Simulation summary

With optB86b-vdW+U, we obtain for trigonal As2CaCu2Sr (#164) an electronic density of states near the Fermi level (within about 0.2 eV) of 0.119 states/eV per atom.
With DFT-r2SCAN, we obtain for cubic Mn3Pt (#221) (+3% biaxial strain in the (110) plane, other dimensions held) an electronic density of states near the Fermi level (within about 0.2 eV) of 0.683 states/eV per atom, an average v_F of 3.703 10⁵ m/s, a spin polarization around the Fermi energy of -40.96 % and a largest on-site spin moment of 3.677 Bohr magnetons. Measurements on Mn3Pt (Pm-3m) find an ordered moment of 3 μB (for Mn, give or take 0.3, at 77 K, by neutron diffraction, on a powder).
Calculations on rhombohedral C3MoNbV2 (#160) with vdW-DF-cx yield an electronic density of states near the Fermi level (within about 0.2 eV) of 0.577 states/eV per atom.
With OFR2, we obtain for tetragonal MgPd2Zn (#123) an electronic density of states near the Fermi level (within about 0.2 eV) of 0.231 states/eV per atom and an average v_F of 10.28 10⁵ m/s.
Calculations on β-Br3Ti (at 3 GPa) with DFT (LDA) (remark: doubtful: the average over energy may be far from the value at the Fermi level itself, and can even change the other way) yield an electronic density of states near the Fermi level (within about 0.2 eV) of 0.845 states/eV per atom.
With DFT-PBEsol, we obtain for trigonal HfSe3Te3Zr2 (#156) (at 4.5 GPa) an electronic density of states near the Fermi level (within about 0.2 eV) of 0.285 states/eV per atom.
With DFT (LDA), we obtain for stannite Cu2MnSnSe4 (I-42m) (+1% biaxial strain in the (001) plane) an electronic density of states near the Fermi level (within about 0.2 eV) of 0.121 states/eV per atom, a spin polarization around the Fermi energy of 19.63 % and a largest on-site spin moment of 4.575 Bohr magnetons.
Calculations on PdAg7 (Fm-3m) with DFT-PBEsol yield an electronic density of states near the Fermi level (within about 0.2 eV) of 0.244 states/eV per atom, an arithmetic mean of the Voigt and Reuss shear moduli of 41.76 GPa, an isotropic Young's modulus in the Voigt–Reuss–Hill (VRH) scheme of 113.1 GPa, an elastic constant C11 of 159.6 GPa, an elastic constant C12 of 114.0 GPa and an elastic constant C44 of 62.51 GPa.